{"compound": "ZrLi4O4", "space_group": "Cmcm, No. 63", "method": "G0W0@r2SCAN", "calculated excess of the least direct gap over the band gap by G0W0, before the exciton [eV]": 0.24}
{"compound": "MnLiI4", "space_group": "P21/c, No. 14", "method": "HSE06 hybrid DFT", "calculated band gap [eV]": 0.67}
{"compound": "PdSc2(111) slab", "space_group": "Fd-3m, No. 227", "method": "BEEF-vdW, on RPBE's structures", "adsorption energy of O by BEEF-vdW [eV]": -3.88, "adsorption energy of CO by BEEF-vdW [eV]": -2.67, "adsorption energy of O less that of CO by BEEF-vdW [eV]": -1.21}
{"compound": "La5B2N6", "space_group": "C2/m, No. 12", "method": "r2SCAN meta-GGA", "density [g/cm³]": 6.56, "energy above competing phases [meV/atom]": -7, "cohesive energy [eV/atom]": 6.21, "states at Fermi level [per eV per atom]": 0.09, "measured": "La5B2N6 (monoclinic): density 6.55 g/cm³ (X-ray density)"}
{"compound": "TcMoTi(151) slab", "space_group": "Cmcm, No. 63", "method": "r2SCAN+rVV10", "surface energy [J/m2]": 3.46}
{"compound": "Sc6BiTe5", "space_group": "C2/m, No. 12", "method": "r2SCAN+rVV10", "volume [Å³/atom]": 25.4}
{"compound": "ZnAgLi3", "space_group": "P21/m, No. 11", "method": "r2SCAN meta-GGA", "net magnetic moment [μB/atom]": 0.00}
{"compound": "Cu2AgPS4", "space_group": "Pmn21, No. 31", "method": "a search for surface states (r2SCAN)", "remark": "may differ on a face or cut of like energy", "calculated reach of empty surface states into the gap [eV]": 0.00, "calculated reach of filled surface states into the gap [eV]": 0.00, "calculated part of the gap that surface states fill [eV]": 0.00}
{"compound": "Ga7SbP8Se32", "space_group": "I222", "method": "optB86b-vdW", "net magnetic moment [μB/atom]": 0.00}
{"compound": "Nd2S3", "space_group": "Pnma", "method": "HSE06 with spin-orbit coupling where it matters, at 300 K", "remark": "without spin-orbit coupling", "density-of-states mass of the holes in HSE06 [mₑ]": 1.98}
{"compound": "Fe3Mn5(001) slab", "space_group": "Cmmm, No. 65", "system": "slab: large", "method": "r2SCAN meta-GGA", "adsorption energy of N by r2SCAN [eV]": -2.19, "adsorption energy of O by r2SCAN [eV]": -1.64, "adsorption energy of N less that of O by r2SCAN [eV]": -0.546}
{"compound": "CoSb2-type IrN2", "method": "r2SCANh", "calculated least direct gap [eV]": 1.65, "density [g/cm³]": 13.46, "energy above competing phases [meV/atom]": 316}
{"compound": "Ag3Sb4Te8(011) slab", "space_group": "P2/m, No. 10", "method": "r2SCAN+rVV10", "surface energy [J/m2]": 0.12}
{"compound": "Ti2CrLiN4", "space_group": "Imma, No. 74", "method": "DFT (PBEsol)", "bulk modulus [GPa]": 232}
{"compound": "Ca2Pd5Cu5", "space_group": "Pmmm", "method": "r2SCAN meta-GGA", "bulk modulus [GPa]": 118}
{"compound": "Mg2Sc6C(331) slab", "space_group": "Fm-3m, No. 225", "method": "DFT (PBEsol)", "work function [eV]": 3.60}
{"compound": "ReCd7Hg8Te8S8", "space_group": "P1, No. 1", "method": "r2SCAN meta-GGA", "net magnetic moment [μB/atom]": 0.00}
{"compound": "zincblende MgTe(110) slab", "method": "r2SCAN+rVV10", "semilocal electron affinity [eV]": 3.03, "semilocal ionisation energy [eV]": 6.12}
{"compound": "HgNa2SiTe4", "space_group": "I-42m, No. 121", "method": "G0W0 with spin-orbit coupling", "calculated band gap [eV]": 1.11}
{"compound": "SnMgF6", "space_group": "R-3, No. 148", "method": "r2SCAN+rVV10", "formation energy [eV/atom]": -3.21}
{"compound": "Nb2HfB4", "space_group": "Immm, No. 71", "method": "r2SCAN meta-GGA", "volume [Å³/atom]": 10.8}
{"compound": "ReTi2", "space_group": "P-3m1, No. 164", "method": "r2SCAN+rVV10", "density [g/cm³]": 10.09, "energy above competing phases [meV/atom]": 2, "cohesive energy [eV/atom]": 6.28, "states at Fermi level [per eV per atom]": 0.84}
{"compound": "MgZnSi2Sb4", "space_group": "I-4", "method": "DD-r2SCANH with spin-orbit coupling", "calculated band gap [eV]": 0.95}
{"compound": "AuPd7(110) slab", "space_group": "Fm-3m, No. 225", "method": "r2SCAN meta-GGA", "surface energy [J/m2]": 1.71}
{"compound": "GeSb4Se7", "space_group": "P-3m1, No. 164", "method": "r2SCAN+D4", "energy of a vacancy of Se in a face [eV]": 1.65}
{"compound": "GaZnRh2", "space_group": "P4/mmm, No. 123", "method": "r2SCAN meta-GGA", "formation energy [eV/atom]": -0.66}
{"compound": "Ga3Cu2Dy3", "space_group": "Cmcm, No. 63", "method": "r2SCAN meta-GGA", "formation energy [eV/atom]": -0.61}
{"compound": "Te2O3F2", "space_group": "P-1", "system": "(001) surface", "method": "HSE06, as a correction to r2SCAN+rVV10", "ionisation energy by HSE06 at the most stable face [eV]": 8.01, "electron affinity by HSE06 [eV]": 3.23}
{"compound": "Cu2Sc2Si3", "space_group": "Cmcm, No. 63", "method": "r2SCAN meta-GGA", "net magnetic moment [μB/atom]": 0.00}
{"compound": "HfMgO3", "space_group": "R-3, No. 148", "method": "HSE06 hybrid DFT", "calculated least direct gap [eV]": 6.78}
{"compound": "Rb3OF", "space_group": "C2/c, No. 15", "method": "r2SCAN meta-GGA", "net magnetic moment [μB/atom]": 0.00}
{"compound": "Re2O13S2", "space_group": "Pba2, No. 32", "method": "r2SCAN+rVV10", "volume [Å³/atom]": 13.9, "measured": "volume 14.13 Å³/atom (153 K, diffraction)"}